Simulation summary

ordered In0.5Ga0.25Al0.25N (#156), P3m1-type order, 10% pairs of dissimilar atoms by PBEsol => calculated density 6.032 g cm⁻³, mean nearest-neighbour distance 1.992 Å, a-axis lattice constant 3.336 Å, cell length c 21.84 Å
PVO4 (#88) by PET-OMAD-S (machine-learned potential) (remark: without LO-TO splitting) => highest-frequency Γ mode without LO–TO splitting 930 cm⁻¹
spinel cadmium indium selenide (#227) by r2SCAN => calculated lowest direct bandgap 0.840 eV; vs lab value: CdIn2Se4 (α, P-42m): smallest direct gap = 1.65 eV (thermoreflectance)
Ga3SbBi2 (#156) by PBEsol => enthalpy of formation -0.02 eV/atom
SnSi (Pmma) by PBEsol => density of states within about 0.2 eV of the Fermi energy 0.144 states/eV per atom
ferrous iodide, nanosheet, +1% uniaxial strain along the shortest lattice vector by PBEsol => electron work function 4.88 eV
CSi7 (Cm) by PBEsol => a-axis lattice constant 12.13 Å, b-axis length 3.628 Å, cell length c 6.343 Å, calculated density 2.521 g cm⁻³, mean nearest-neighbour distance 2.129 Å, conventional-cell β 100.1 degrees
monoclinic HfO2 (P21/c), +2% uniaxial strain along [010] by PBEsol => calculated lowest direct bandgap 4.123 eV; vs lab value: unstrained HfO2 (monoclinic, P21/c): smallest direct gap = 5.61 eV (powder, 300 K, diffuse reflectance)
YSc6InN8 (yttrium scandium indium nitride) (#65) by PBE => m_e* 0.27 m0
Na6Se5O (P3) by MACE-MPA-0 (machine-learned potential) (remark: doubtful; without LO-TO splitting) => highest-frequency Γ mode without LO–TO splitting 549 cm⁻¹
nickel monoxide (#131), uniaxial [100] strain of +2%, laterally clamped by SevenNet-l3i5 (machine-learned potential) (remark: without LO-TO splitting) => highest-frequency Γ mode without LO–TO splitting 443 cm⁻¹; vs lab value: unstrained NiO (R-3m): highest zone-centre phonon = 398.6 cm⁻¹ (295 K, infrared reflectivity)
RuCo2PdSi8 (P4/mmm) by PBEsol => density of states within about 0.4 eV of the Fermi energy 0.298 states/eV per atom
gold by PBEsol => density of states within about 0.2 eV of the Fermi energy 0.285 states/eV per atom, average band velocity magnitude at E_F 13.36 10⁵ m/s, arithmetic mean of the Voigt and Reuss shear moduli 25.55 GPa, modulus of elasticity (Hill average) 73.09 GPa, c11 193.3 GPa, c12 165.0 GPa; vs lab value: shear modulus = 27.5 GPa, Young's modulus = 77 GPa (298 K, commercial purity), C11 = 186 GPa (fcc, single crystal, 298 K), C12 = 162.98 GPa (single crystal, 296.5 K)
yttrium monoaluminate (#167) by r2SCAN => average volume per atom 10.1 Å3/atom; vs lab value: YAlO3 (P63/mmc): volume = 12.34 Å³/atom (diffraction)
ordered ZnS0.875Se0.125 (#6), uniaxial [010] strain of +3%, laterally clamped by PBE => energy difference ΔE with respect to the unstrained lattice 5.732 meV atom⁻¹, uniaxial stress (+ tensile, − compressive) 3.146 GPa
RuFe (Cmmm) by vdW-DF2 => density of states within about 0.2 eV of the Fermi energy 1.267 states/eV per atom, average band velocity magnitude at E_F 3.743 10⁵ m/s, spin polarization near E_F 7.10 %, largest local magnetic moment (spin contribution) 2.699 Bohr magnetons
Sr2ScBiO6 (strontium scandium bismuth oxide) (#123) by PBEsol => average volume per atom 14.0 Å3/atom
orthorhombic Cu3Ba2YO7 by MACE-MPA-0 (machine-learned potential) => average volume per atom 13.8 Å3/atom; vs lab value: volume = 13.24 Å³/atom (diffraction)
ordered Al0.5Ga0.5P (#115), -1% biaxial strain parallel to (001) by GFN1-xTB (tight binding) => energy difference ΔE with respect to the unstrained lattice 1.441 meV atom⁻¹, average in-plane stress (tensile positive) -1.056 GPa
BiInSe3 (bismuth indium selenide), nanosheet, +1.5% in-plane biaxial strain by PBEsol => lowest optical phonon frequency at Γ (imaginary shown as negative) 31.25 cm⁻¹
L12 TiPt3 (Pm-3m) by SevenNet-0 (machine-learned potential) => arithmetic mean of the Voigt and Reuss shear moduli 57.15 GPa, modulus of elasticity (Hill average) 158.6 GPa, c11 299.8 GPa, c12 202.3 GPa, c44 63.58 GPa, VRH Poisson's ratio 0.387
SrMnFeF7 (strontium manganese iron fluoride) (#5) by PBE+U => enthalpy of formation -3.20 eV/atom
WP (I41md) by PBE (remark: doubtful: it includes the strain energy of another functional's geometry) => enthalpy of formation -0.37 eV/atom
ordered PdGe0.125Si0.875 (#6) by PET-OMat-S (machine-learned potential) => average volume per atom 15.3 Å3/atom
TaTiN (tantalum titanium nitride) (#157) by PET-OMAD-S (machine-learned potential) (remark: without LO-TO splitting) => highest-frequency Γ mode without LO–TO splitting 596 cm⁻¹
RbBr (Pm-3m) by LDA (remark: without LO-TO splitting) => highest-frequency Γ mode without LO–TO splitting 89 cm⁻¹; vs lab value: RbBr (Fm-3m): highest zone-centre phonon = 88 cm⁻¹ (film, far-infrared transmission)
ordered AlAs0.5Sb0.5 (#160), -0.5% biaxial strain parallel to (0001) by PBEsol => average volume per atom 25.9 Å3/atom
zinc-blende boron monophosphide (#216) by LDA => average volume per atom 11.3 Å3/atom; vs lab value: volume = 11.77 Å³/atom (diffraction)
CuPt-ordered Ga0.5Al0.5As (#160), +2.4% axial strain in the [0001] direction by PET-OMAD-S (machine-learned potential) (remark: without LO-TO splitting) => highest-frequency Γ mode without LO–TO splitting 344 cm⁻¹
ordered Cs0.5K0.5YCdN2 (#121), +1.6% biaxial strain parallel to (001) by r2SCAN+rVV10 => direction-averaged hole mass m_h (harmonic mean) 1.872 m0
HfZr2TiO8 (I-4), -2% uniaxial strain along [110] by MACE-MPA-0 (machine-learned potential) => energy difference ΔE with respect to the unstrained lattice -1.229 meV atom⁻¹, uniaxial stress (+ tensile, − compressive) 1.080 GPa
GaSe, sheet, +2.25% biaxial strain in its plane by PBEsol (remark: without LO-TO splitting) => highest-frequency Γ mode without LO–TO splitting 297 cm⁻¹